Computed values

α-MgCl$_{2}$ in R$\bar{3}$m | LDA | calculated minimum vertical band gap 5.371 eV [lab value: band gap = 9.2 eV]
In$_{2}$AlMgSr$_{2}$ in Cm, +0.75% uniaxial strain along [010] | MS-PBEl | volume 29.6 Å3/atom
Ni$_{3}$Co in R$\bar{3}$m, +2.4% biaxial strain in the (0001) plane, other dimensions held | r²SCAN | electronic DOS in a window of about ±0.2 eV centered on the Fermi energy 1.149 states/eV per atom | ⟨v$_{F}$⟩ 3.238 10⁵ m/s | DOS spin polarization near E$_{F}$ -75.35 % | maximum local spin moment 1.986 μ_B | elastic strain energy 19.90 meV atom⁻¹ | mean biaxial stress (tension positive) 11.44 GPa [lab value: unstrained Ni3Co (alloy, Fm-3m): ordered moment = 1.9 μB (for Co, neutron diffuse scattering)]
Lu$_{2}$YMgO in P4/mmm, on the lattice of MgYSc2O | vdW-DF-cx | electronic DOS in a window of about ±0.2 eV centered on the Fermi energy 0.590 states/eV per atom
AlCu$_{3}$ in I4/mmm | GGA-PBEsol | volume 12.0 Å3/atom
CaS$_{3}$ in Aea2 | GGA-PBEsol | formation energy per atom -1.04 eV per atom
In$_{2}$ZnTi in P4/mmm | r²SCAN | volumetric mass density 7.678 g cm⁻³ | mean distance to the closest neighbouring atom 2.959 angstrom | lattice constant a 4.237 angstrom | cell parameter along the c axis 4.131 angstrom | Ti-site bond length averaged over the 12 nearest neighbours 2.971 angstrom
Mg2CuAlSe4 in I-42m | PET-OMAD-S (machine-learned potential) | frequency of the lowest Γ-point optical mode (negative values denote imaginary frequencies) 64.83 cm^-1 | directionally averaged lattice thermal conductivity κ$_{L}$ at 300 K 5.347 W/(m·K) | phonon thermal conductivity perpendicular to the c-axis at 300 K 5.655 W/(m·K) | c-axis phonon thermal conductivity κ$_{ph}$ at T = 300 K 4.731 W/(m·K) | isotopically pure lattice thermal conductivity κ$_{pure}$ at 300 K, averaged over x, y and z 5.462 W/(m·K)